Calculated properties

rev-vdW-DF2 run on WMoTe4 (P-6m2), -0.75% biaxial strain in the (0001) plane finished: volume = 25 Å³/atom
PBE run on Tb2Fe11Ni6 (R-3m) finished: formation energy = -0.1 eV/atom
PBEsol run on ordered NiSi0.25Ge0.75 (Pm), +3% biaxial strain in (100), no Poisson relaxation finished: density of states within about 0.2 eV of the Fermi level = 0.327 states/eV per atom, mean in-plane stress, positive in tension = 8.676 GPa
rev-vdW-DF2 run on GeBiSbTe4 (R3m), -2% (0001) biaxial strain finished: lattice constant a = 4.228 Å, lattice constant c = 42.52 Å, density = 6.915 g/cm³, mean distance to the nearest neighbour = 2.990 Å, shortest distance from Sb to its first shell of neighbours = 3.015 Å, longest distance from Sb to its first shell of neighbours = 3.149 Å
PBE run on Cd4Zn2Se3Te3 (Cm), uniaxial strain ∥ [010]: -2.4% finished: hole mass (harmonic mean over directions) = 0.141 m_e, energy relative to the unstrained cell = 2.745 meV/atom, uniaxial stress, positive in tension = -1.122 GPa
CHGNet 0.3.0 (machine-learned potential) run on alpha-Sn finished: elastic constant C11 = 38.16 GPa, elastic constant C12 = 44.78 GPa, elastic constant C44 = -9.70 GPa; vs observed: C11 = 69 GPa (cubic, single crystal), C12 = 29 GPa (diamond), C44 = 36.2 GPa (inelastic neutron scattering)
r2SCAN run on ScGaO3 (C2/m) finished: mean electron effective mass = 0.46 m_e
PBE run on GeHfN2 (R-3m) finished: elastic constant C33 = 329.0 GPa, elastic constant C44 = 71.59 GPa, Poisson's ratio (Hill average) = 0.246, longitudinal speed of sound in a polycrystal = 5.673 km/s, transverse speed of sound in a polycrystal = 3.293 km/s, elastic Debye temperature = 463.2 K
PBE run on cubic perovskite KNbO3 finished: volume = 13 Å³/atom; vs observed: KNbO3 (P4mm): volume = 12.98 Å³/atom (diffraction)
r2SCAN run on AuInCr4Se8 (F-43m) (remark: doubtful: it includes the strain energy of another functional's geometry) finished: formation energy = -0.7 eV/atom
PET-OMat-S (machine-learned potential) run on ZrWO2 (P-6) finished: volume = 13 Å³/atom
r²SCAN+SOC run on LuOs3B2 (P6/mmm), -0.8% (10-10) biaxial strain finished: density of states within about 0.2 eV of the Fermi level = 0.509 states/eV per atom
PBEsol run on ordered Sn0.5Si0.5O2 (P2), uniaxial strain ∥ [010]: -4.5% finished: volume = 14 Å³/atom
r2SCAN run on Zr4Al3C6 (P63/mmc), uniaxial strain ∥ [0001]: -3% finished: calculated band gap = 0.0 eV
PBEsol run on Cr2AlVSe6 (R3) finished: net magnetic moment = 0.8 μB/atom
r²SCAN+rVV10 run on CrNiAs2Se6 (C2) finished: density of states within about 0.2 eV of the Fermi level = 0.277 states/eV per atom, spin polarisation near the Fermi level = -10.48 %, largest spin moment on one atom = 2.794 μB